Computed values

BMnO₃ (space group R3̄c) by SevenNet-l3i5 (machine-learned potential) => mean atomic volume 9.5 Å³ per atom
CdPbSeTe (space group P4/mmm) by PBEsol => calculated electronic band gap 0.00 eV
Rb4KH5 (space group R-3m) by PBEsol (remark: doubtful) => hole effective mass (harmonic mean over directions) 0.855 m0
MoPd₄Ti (space group C2/m) by LDA => density of states within about 0.2 eV of the Fermi energy 0.689 states/eV per atom
HfSe₆SnTa (space group Cm), at 4.5 GPa by r2SCAN+D3(BJ) => mean atomic volume 22.4 Å³ per atom
IrMo (space group Pnma), -1% [001] uniaxial strain by PET-OMAD-S (machine-learned potential) => mean atomic volume 14.5 Å³ per atom; vs lab value: unstrained IrMo (Pmma): volume = 14.64 Å³/atom (diffraction)
ordered PbS₀.₂₅Se₀.₅Te₀.₂₅ (space group P4/mmm) by SG4 => mean atomic volume 28.9 Å³ per atom
KAgPtF6 (space group P312), +2% biaxial strain in the (0001) plane by PBEsol => lowest photon energy hν with α ≥ 10 μm⁻¹ 2.218 eV, reflectance at 589 nm 12.94 %, refractive index at 589 nm 2.115, extinction coefficient at 589 nm 0.124, refractive index at 193 nm 2.576, extinction coefficient at 193 nm 0.143
HfSiTi (space group P4/nmm) by MACE-MPA-0 (machine-learned potential) => mean atomic volume 17.8 Å³ per atom
Cl (space group I4/m) by B1WC => calculated E_g^dir 4.166 eV
Co₃NbW (space group Cc) by HSE06 => density of states within about 0.2 eV of the Fermi energy 0.476 states/eV per atom
scheelite-type calcium molybdenum oxide (space group I4₁/a), biaxial ε_∥ = -0.8%, (100) plane by PBEsol => average electron effective mass 2.72 m0